Simulation summary

Mg₁₆Te₈SeS₇ in I4̄, tetragonal by HSEsol -> mean atomic volume 27 Å^3/atom
PdPt₂Si in Pnma, orthorhombic by DFT-r2SCAN -> mean atomic volume 15 Å^3/atom
BiSbTe3 in P2/m by r2SCAN+rVV10 -> mean atomic volume 34 Å^3/atom
Al₉Ni₂Ca₃ in Immm, orthorhombic by r2SCAN+rVV10 -> mean atomic volume 18 Å^3/atom
Li₈Te₂O₉ in P1̄, triclinic by DFT-r2SCAN -> mean atomic volume 11 Å^3/atom
HoSbTe₃ in R3̄m, rhombohedral by r2SCAN+D4 -> mean atomic volume 34 Å^3/atom
monoclinic sodium nickel oxide by DFT-PBEsol -> mean atomic volume 10 Å^3/atom; vs expt.: volume = 9.98 Å³/atom (diffraction)
TaAgRb₂S₄ in Fddd, orthorhombic by r2SCAN+rVV10 -> mean atomic volume 29 Å^3/atom; vs expt.: volume = 29.64 Å³/atom (diffraction)
ZnAuSc in Cmcm, orthorhombic by DFT-r2SCAN -> mean atomic volume 18 Å^3/atom
In₃Co in P4₂/mnm, tetragonal by DFT-r2SCAN -> mean atomic volume 20 Å^3/atom; vs expt.: volume = 20.68 Å³/atom (diffraction)
Zr₃NaTe₆ in P3̄1m, trigonal by optB86b-vdW -> mean atomic volume 31 Å^3/atom
ErSiO in R3̄m, rhombohedral by DFT-r2SCAN -> mean atomic volume 17 Å^3/atom
HfTiPd6 in P63/mmc by MS2 -> mean atomic volume 15 Å^3/atom
Ta₂MgN₃ in P6₃/mcm, hexagonal by DFT-r2SCAN -> mean atomic volume 10 Å^3/atom
Bi₂SnCd in I4̄2d, tetragonal by DFT-r2SCAN -> mean atomic volume 38 Å^3/atom
Ca₃Al₃GeTaO₁₂ in Ia3̄, cubic by DFT-HSE06 -> mean atomic volume 11 Å^3/atom
Mo2F in Pbcn by DFT-r2SCAN -> mean atomic volume 14 Å^3/atom
LaBi3Te6 in P21/m by DFT-r2SCAN -> mean atomic volume 37 Å^3/atom
Ru₁₁CoO₄₈ in P1, triclinic by r2SCAN+rVV10 -> mean atomic volume 14 Å^3/atom
KLa20Ag3S32 in I-4 by r2SCANh -> mean atomic volume 24 Å^3/atom
Cu₄Pd₈La in I4/mmm, tetragonal by DFT-r2SCAN -> mean atomic volume 15 Å^3/atom
SrCaPb in Pnma by DFT-r2SCAN -> mean atomic volume 36 Å^3/atom; vs expt.: volume = 35.84 Å³/atom (diffraction)
ZrMoSi in Pnma by DFT-r2SCAN -> mean atomic volume 17 Å^3/atom
HgAg₂SiSe₂S₂ in C2, monoclinic by r2SCAN+rVV10 -> mean atomic volume 23 Å^3/atom
Mg₃Te₂Se in Cc, monoclinic by r2SCANh -> mean atomic volume 31 Å^3/atom
Rh₅BaSb₃ in Cmcm, orthorhombic by DFT-r2SCAN -> mean atomic volume 20 Å^3/atom
Zr₂SrBaO₆ in Cmmm, orthorhombic by DFT-r2SCAN -> mean atomic volume 14 Å^3/atom
HgPd₅Se in P4/mmm, tetragonal by DFT-r2SCAN -> mean atomic volume 17 Å^3/atom
Ac₄GeTe₃ in Cmmm, orthorhombic by r2SCAN+rVV10 -> mean atomic volume 37 Å^3/atom
Nb₃ScO₉ in C2/c, monoclinic by PBE0 -> mean atomic volume 19 Å^3/atom
Al₄Y₄O₁₁ in P1, triclinic by DFT-r2SCAN -> mean atomic volume 11 Å^3/atom
trititanium pentoxide in C2/m, monoclinic by r2SCAN+U -> mean atomic volume 11 Å^3/atom; vs expt.: volume = 10.93 Å³/atom (diffraction)